Simulation summary

Q: What does r2SCANh give for pseudocubic Si3P4 (P-43m) (remark: without LO-TO splitting)?
A: The highest-frequency Γ mode without LO–TO splitting is 525 1/cm.
In the lab, Si3P4 (P-43m) shows a highest zone-centre phonon of 494 cm⁻¹ (nanostructure, infrared absorption).

Task: estimate the DFT (r2SCAN) result for Ga4Fe3 (C2/m).
Answer: ρ × λ 44.5 10⁻¹⁶ Ω m², resistivity × electron MFP, best axis 37.7 10⁻¹⁶ Ω m², ρ_0λ along the worst transport axis 57.4 10⁻¹⁶ Ω m² and spin polarization P of the electric current (P < 0 for minority spin) 0.00 %

Q: What does DFT (r2SCAN) give for CdSrCl4 (I4_1/a)?
A: The κ_lat along the a axis at 300 K from the phonon Boltzmann equation in r2SCAN is 0.79 W m⁻¹ K⁻¹, the BTE-calculated b-direction phonon thermal conductivity κ_ph at 300 K in r2SCAN is 0.79 W m⁻¹ K⁻¹, the c-axis κ_lat at 300 K from first-principles Boltzmann transport (r²SCAN) is 0.69 W m⁻¹ K⁻¹, the phonon mean-free-path at a normalised accumulated thermal conductivity of 0.5 at 300 K (Peierls–Boltzmann equation, r²SCAN) is 6.3 nm, the Tr(κ_L)/3 of the isotopically pure material at 300 K (BTE, r2SCAN functional) is 0.76 W m⁻¹ K⁻¹ and the 4ph scattering rate Γ_4ph normalised by the total rate for heat-carrying modes at 300 K (BTE with r2SCAN force constants) is 21.2 %.

Task: estimate the r2SCAN+rVV10, at 300 K with vibrations result for NaSbTe2 (R-3m).
Answer: equilibrium volume at 300 K (r2SCAN + phonons) 31.68 A^3/atom

Q: What does DFT (r2SCAN) give for Fe4CoSi (P4/mmm)?
A: The shear modulus G is 102 GPa and the modulus of elasticity is 261 GPa.

Q: What does r2SCAN+rVV10 give for SnNiTh (F-43m)?
A: The B_0 is 109 GPa.

Q: What does r2SCAN+rVV10 give for aluminium sulphide (Al2S3) (R-3c)?
A: The largest principal value of the r2SCAN BTE lattice thermal conductivity tensor at 300 K is 13.67 W m⁻¹ K⁻¹.

Q: What does Boltzmann equation in r2SCAN give for Cu2HgGeTe2Se2 (C2)?
A: The mean relative phonon linewidth at 300 K (BTE, r2SCAN) is 3.10 % and the relative coherence contribution to the lattice thermal conductivity at 300 K (BTE, r2SCAN) is 4.31 %.

Q: What does MPB, on r2SCAN with the gap of HSE06 give for WRa3O6 (Fm-3m)?
A: The minimum pitch between two waveguides at 450 nm is 739 nm.

Q: What does r2SCAN+U give for TaMnLaSrO6 (Pc)?
A: The largest site-resolved magnetic moment is 4.22 μ_B, the μ_0M is 0.00 T and the FM stabilisation energy against the most favourable competing order is -5 meV per magnetic atom.

Task: estimate the DFT (r2SCAN) result for the (10-13) face of Pd2GdCaAs2 (P6_3/mmc).
Answer: E_surf 1.10 J m-2

Task: estimate the r2SCAN+rVV10 result for ordered Hg0.5Cd0.5Te0.5Se0.5 (I2_12_12_1) (temperature: 300).
Answer: c-axis κ_lat at 300 K from first-principles Boltzmann transport (r²SCAN) 0.44 W m⁻¹ K⁻¹

Task: estimate the HSE06, on the structure from r2SCAN, of the electrons alone, at long wavelengths result for lanthanum dititanate (La2Ti2O7) (Cmc2_1).
Answer: index of refraction calculated with HSE06 2.175 and HSE06-calculated refractive-index anisotropy Δn 0.073

Q: What does DFT (r2SCAN) give for the (112) face of In2Hg2Sr (I4/mmm)?
A: The E_surf is 0.50 J m-2.

Task: estimate the DFT (r2SCAN) result for the (21-30) face of Al5W (P6_322).
Answer: vacuum work function 4.20 eV

Task: estimate the hybrid DFT (HSE06) result for GdHIF (R-3m).
Answer: calculated bandgap 4.41 eV

Task: estimate the DFT (r2SCAN) result for AlMn2C (P6_3/mmc).
Answer: mass density 5.47 g/cm^3, E_hull (compound itself excluded from the hull) -6 meV/atom, E_coh per atom 4.62 eV/atom and N(E_F) 0.33 per eV per atom

Q: What does DFT (r2SCAN) give for Au2SmSi2 (I4/mmm)?
A: The ΔE_f is -0.65 eV/atom.

Task: estimate the r2SCAN+rVV10 result for Ga2GeTe (I-42d).
Answer: pressure coefficient of the mean refractive index -37.07 10⁻³ per GPa, highest photoelastic stress coefficient 24.94 per TPa, highest AO figure of merit for longitudinal acoustic waves 88.52 10⁻¹⁵ s³/kg and Brillouin figure (n⁷p²/ρv)_max 2077 10⁻⁹ m² s/kg

Q: What does strained cells' levels (r2SCAN, without spin-orbit coupling) give for Bi4MgTe7 (P-3m1)?
A: The valence-band deformation potential is 5.3 eV.

Task: estimate the DFT (r2SCAN) result for Pt2Fe (I4/mmm).
Answer: calculated bandgap 0.00 eV

Task: estimate the r2SCAN+rVV10 result for Sr2SiS4 (P21) (temperature: 300).
Answer: c-axis κ_lat at 300 K from first-principles Boltzmann transport (r²SCAN) 0.66 W m⁻¹ K⁻¹

Task: estimate the r2SCANh result for SnMg3SrN4 (Cm).
Answer: calculated bandgap 2.08 eV

Task: estimate the DFT (r2SCAN) result for Nd4ZnSe3 (I4/mmm).
Answer: r2SCAN resistivity of a square wire of width 8 nm at 300 K, including any spin-orbit correction 61.0 micro-ohm cm, electron transport relaxation time τ_tr at 300 K (Drude model, r2SCAN, incl. any SOC correction) 17.0 fs, Ziman resistivity ρ_e-ph at T = 77 K (r²SCAN plus SOC correction, if any) 8.93 micro-ohm cm, plasma frequency (r2SCAN, with any SOC correction) 2.41 eV, temperature coefficient of the phonon-limited resistivity at 300 K 0.352 % per K and resistivity anisotropy ρ_max/ρ_min (r2SCAN, with any spin-orbit correction) 1.26